DFT results

Formula & Space group & Case & lab value & Method & Result \\
\hline
TiPt$_{2}$S$_{3}$Se$_{3}$ & Cm & biaxial ε$_{∥}$ = -0.75%, (001) plane & - & GAM & theoretical smallest direct gap 0.522 eV \\
strontium peroxide (SrO$_{2}$) & Pa$\bar{3}$ & - & - & HLE16 & theoretical smallest direct gap 3.976 eV \\
FeSi-type osmium monosilicide & P2$_{1}$3 & - & band gap = 0.34 eV (direct) & SCAN & theoretical smallest direct gap 0.735 eV \\
LuZnPO & R$\bar{3}$m & uniaxial [1$\bar{1}$00] strain of -2.4% & - & TASK & theoretical smallest direct gap 1.985 eV \\
SnSiGe2 & Pmm2 & - & - & HSE & theoretical smallest direct gap 0.524 eV \\
MgHg$_{3}$S$_{2}$Te$_{2}$ & Pm & +1.6% (001) biaxial strain, out-of-plane dimension fixed & - & HSE & theoretical smallest direct gap 0.421 eV \\
lithium hafnium chloride (Li$_{2}$HfCl$_{6}$) & R$\bar{3}$ & uniaxial [11$\bar{2}$0] strain of -1% & - & HSE06+D3 & theoretical smallest direct gap 5.705 eV; energy relative to the unstrained cell 0.382 meV/atom; uniaxial stress, positive in tension -0.436 GPa \\
Cd$_{4}$ZnSTe$_{4}$ & R3m & - & - & r2SCAN0 & theoretical smallest direct gap 2.076 eV \\
Ge$_{4}$S$_{2}$SeTe & C2/m & - & - & HSE & theoretical smallest direct gap 0.406 eV \\
Cu2SiS3 & Imm2 & -0.75% biaxial strain in the (010) plane & unstrained Cu2SiS3 (Cc): band gap = 2.56 eV (powder) & DD-PBE0 & theoretical smallest direct gap 1.179 eV \\
Cu2In2S3Te & C2 & - & - & M05-2X & theoretical smallest direct gap 3.576 eV \\
CuPt-ordered Ga$_{2}$AsP & - & - & GaP0.5As0.5 (alloy, F-43m): smallest direct gap = 2.04 eV (polycrystal, 1e+17 carriers per cm³, 300 K, electroreflectance) & HSE & theoretical smallest direct gap 1.855 eV \\
Sc$_{2}$Se$_{2}$Te & R$\bar{3}$m & - & - & HSE & theoretical smallest direct gap 2.336 eV \\
SnSiO$_{4}$ & Pnc2 & - & - & DD-PBE0 & theoretical smallest direct gap 5.386 eV \\
magnesium thioaluminate (MgAl$_{2}$S$_{4}$) & R$\bar{3}$m & - & MgAl2S4 (Pnma): band gap = 4.33 eV (single crystal, 13 K, optical absorption) & GW (G₀W₀@r2SCAN) & theoretical smallest direct gap 4.027 eV \\
ScSbTi4O11 & Cm & - & - & PBE0 & theoretical smallest direct gap 3.873 eV \\
wurtsalt ZnZrN$_{2}$ & P3m1 & - & - & HSEsol & theoretical smallest direct gap 3.881 eV \\
Pb$_{2}$Cd$_{2}$SSe$_{3}$ & Pm & - & - & mTASK & theoretical smallest direct gap 1.408 eV \\
hexagonal boron nitride & - & 2 GPa & BN (hexagonal (h-BN), P63/mmc): smallest direct gap = 6.4 eV (film, 300 K, photocurrent spectroscopy) & LDA & theoretical smallest direct gap 4.342 eV \\
Rb$_{2}$HgGeSe$_{4}$ & I$\bar{4}$2m & - & - & M06-SX & theoretical smallest direct gap 2.912 eV \\
SnO2 & Pnma & - & SnO2 (P42/mnm): band gap = 3.7 eV (n-type) & GW (G₀W₀@PBEsol) & theoretical smallest direct gap 2.733 eV \\
Tl$_{3}$In$_{2}$Cl$_{2}$Br$_{3}$ & Cm & biaxial ε$_{∥}$ = +2.4%, (001) plane & - & RS-DDH & theoretical smallest direct gap 3.220 eV \\
LiBaAs & P63/mmc & - & - & HSE & theoretical smallest direct gap 1.570 eV \\
Mg$_{2}$STe & I$\bar{4}$2d & - & - & GW (G₀W₀@r2SCAN) & theoretical smallest direct gap 4.136 eV \\
Hg2Be3S5 & R3m & - & - & HSE & theoretical smallest direct gap 1.900 eV; hole mass (harmonic mean over directions) 0.657 m_e \\
SnCO$_{2}$Cl & C2/m & - & - & HSE & theoretical smallest direct gap 3.521 eV \\
scandium vanadate (ScVO$_{4}$) & C2/m & - & ScVO4 (I41/amd): optical gap = 3.49 eV (77 K, lowest band of the luminescence excitation spectrum) & GGA-PBEsol & theoretical smallest direct gap 2.453 eV \\
KNN (KNaNb$_{2}$O$_{6}$) & Pm & biaxial ε$_{∥}$ = -2.25%, (001) plane & - & HSE & theoretical smallest direct gap 4.217 eV \\
magnesium orthosilicate (Mg$_{2}$SiO$_{4}$) & P$\bar{3}$m1 & - & Mg2SiO4 (forsterite, Pnma): band gap = 8.7 eV (300 K, normal-incidence specular reflectance) & AM05 & theoretical smallest direct gap 4.843 eV \\
Ge$_{5}$Si & P3m1 & - & - & HSEsol & theoretical smallest direct gap 1.018 eV \\
LaH$_{2}$Br & R$\bar{3}$m & 4.5 GPa & - & TASK & theoretical smallest direct gap 3.925 eV \\
CaZrHf$_{2}$O$_{7}$ & C2 & biaxial ε$_{∥}$ = -1%, (001) plane & - & revM06 & theoretical smallest direct gap 7.878 eV \\